NiGeAsO6 (P-31c) by r2SCAN+U => number of 4s electrons per arsenic atom in filled states 0.7, centroid of the occupied As 4s PDOS (E_F = 0) -9.77 eV, number of 4p electrons per arsenic atom in filled states 1.1, centroid of the occupied As 4p PDOS (E_F = 0) -5.71 eV, number of 2p electrons per oxygen atom in filled states 4.9, centroid of the occupied O 2p PDOS (E_F = 0) -3.13 eV
spinel tin nitride by r2SCAN shifted to the HSE06 gap => absorption coefficient at 589 nm from direct transitions 0.31 per μm, theoretical maximum power conversion efficiency of a 0.5 μm thick solar cell from direct absorption 13.8 %
cubic K₂SBr₆ (Fm3̄m) by r2SCAN+rVV10 shifted to the HSE06 gap => long-wavelength refractive index 2.48, optical dielectric constant 6.14, refractive index at 589 nm 3.05, threshold energy for direct absorption of 1 per micrometer 2.29 eV, calculated energy difference ΔE (absorption onset minus band gap) 0.38 eV, threshold energy for direct absorption of 10 per micrometer 2.37 eV
monoclinic TlCr₃S₅ (C2/m) by r2SCAN meta-GGA => electric field gradient V_zz at Tl -6.26 ×10²¹ V/m², thallium electric field gradient (EFG) asymmetry parameter 0.02
tetragonal Sr₂Rh₃AgSn₄ (P4̄m2) by r2SCAN meta-GGA => ΔH_f -0.57 eV atom⁻¹
C2H4Cl2Pt (P-1) by r2SCAN+rVV10 => effective hole mass along a direction tilted 29° from the normal to the a–b plane 15 m0, hole mass 28° off the a-axis 34 m0
orthorhombic PbSmCuSe₃ (Cmcm) by r2SCAN+rVV10 shifted to the HSE06 gap (remark: 4f levels left out) => calculated energy difference ΔE (absorption onset minus band gap) 0.18 eV, threshold energy for direct absorption of 10 per micrometer 2.83 eV, absorption coefficient at 589 nm from direct transitions 0.32 per μm, theoretical maximum power conversion efficiency of a 0.5 μm thick solar cell from direct absorption 17.1 %
Al2O3 (C2/m) by r2SCAN meta-GGA => elastic stiffness constant C11 210 GPa, elastic stiffness constant C12 124 GPa, elastic stiffness constant C13 75.8 GPa, elastic stiffness constant C22 259 GPa, elastic stiffness constant C23 105 GPa, elastic stiffness constant C33 230 GPa
monoclinic PbZnUO₅ (C2/c) by r2SCAN meta-GGA => cell volume per atom 15.7 Å³/atom
orthorhombic V₂Mo₃Cr (Cmmm) by r2SCAN meta-GGA => ΔH_f -0.04 eV atom⁻¹
Hf6Zr2Mn (P-62m) by r2SCAN meta-GGA => average Bader volume of Hf 21.2 Å³, average Bader volume of Zr 23.6 Å³, average Bader volume of Mn 21.4 Å³
tetragonal silver gallium telluride (P4̄m2) by r2SCAN+rVV10 => bulk modulus K 49 GPa; vs measured: AgGaTe2 (I-42d): bulk modulus 41.21 GPa (powder)